DFT results

Formula; Symmetry; Case; Theory; Remark; Result; measured
L12 Ni₃Fe; Pm-3m, No. 221; uniaxial [001] strain of -0.5%; LDA; -; "crystallographic density Dx 9.398 g/cc; mean NN distance 2.435 Å; d_min(Ni–first shell) 2.435 Å; first-shell Ni bond distance (max.) 2.444 Å; mean transverse normal strain 0.190 %"; -
TaRuO₄; Pmn2₁, No. 31; -; PBEsol; -; near-Fermi-level density of states (DOS, window half-width ≈ 0.4 eV) 0.409 states/eV per atom; -
theta-aluminum oxide; C2/m, No. 12; (001) biaxial strain, ε = +3%; PBE; -; volume per atom 10.1 Å^3/atom; unstrained Al2O3 (C2/m): volume 9.37 Å³/atom (diffraction)
SrCaFe₂Bi₄; P4mm, No. 99; -; SevenNet-0 (machine-learned potential); not the ground state; volume per atom 27.0 Å^3/atom; -
Cu₂ScAlO₄; P-6m2, No. 187; (11-20) biaxial strain, ε = +1.5%; PBEsol; -; electron effective mass m* 0.63 m_0; -
Zr3S2Se4; -; sheet, on the lattice of Sn3S2Se4; PBE; -; computed lowest direct bandgap 0.908 eV; -
Mg₂Cd₃Zn₃O₈; P3m1, No. 156; uniaxial [0001] strain of +1.2%; PBEsol; -; volume per atom 13.5 Å^3/atom; -
TiGe; F-43m; -; PBE; without LO-TO splitting; maximum zone-center phonon frequency (no LO-TO splitting) 244 cm-1; -